Simulation summary

## orthorhombic Na$_2$Cu$_3$Se$_3$ in #63
r2SCAN+rVV10 results
polarised reflectance contrast ΔR at 633 nm: 12 points

## Ca6Ta7N14 in P63/m
r2SCAN results
density: 8.51 g/cm3
energy relative to competing phases: 138 meV/atom
E$_{coh}$ per atom: 6.31 eV per atom
D(E$_F$): 0.15 per eV per atom

## tetragonal CuZn$_2$Au$_3$Si$_2$Te$_8$ in #81
HSE06 results
formation enthalpy: -0.24 eV per atom

## tetragonal HfNbCN in #123
r2SCAN results
formation enthalpy: -1.18 eV per atom

## smithite (AgAsS$_2$) in #15
HSE06 results
calculated E$_{gap}$: 2.15 eV
measured: band gap = 1.95 eV (powder, diffuse reflectance absorption edge)

## GeTeS2 in Pbcm
r2SCAN+rVV10 results
net magnetic moment μ: 0.00 μB per atom

## orthorhombic CaGeO$_3$ perovskite
a fit to the RPA's screening (on r2SCAN's bands) results
inverse screening length: 1.48 Å⁻¹

## rhombohedral YBO$_3$ in #167, temperature: 300
Boltzmann equation in the hybrid HSE06 results
direction-averaged lattice thermal conductivity κ$_{lat}$ at 300 K from the HSE06 phonon BTE: 7.99 W/(m·K)
phonon thermal conductivity κ$_{ph}$ at 300 K in the direction of poorest heat conduction, calculated with HSE06: 7.70 W/(m·K)
ratio of maximum to minimum directional lattice thermal conductivity at 300 K from the Boltzmann transport equation with HSE06: 1.05
average phonon linewidth-to-frequency ratio at 300 K from the Boltzmann transport equation with HSE06: 1.80 %
wave-like tunneling fraction of κ$_L$ at 300 K from the Boltzmann transport equation with HSE06: 4.00 %

## 4H-ZnS
HSE06 results
calculated E$_{gap}$: 3.32 eV
measured: band gap = 3.85 eV (4H)

## tetragonal Mg$_3$Au$_4$Zn in #123
r2SCAN results
square root of the Fermi-surface average of v_F²: 12.73 10⁵ m/s
ħω_p,a: 8.29 eV
plasma frequency along the b axis: 8.29 eV
plasma energy along the c direction: 7.18 eV

## orthorhombic Hf$_2$TiO$_6$ in #60
r2SCAN results
low-frequency dielectric constant: 33.1

## YWN3 in R-3
r2SCAN results
formation enthalpy: -1.09 eV per atom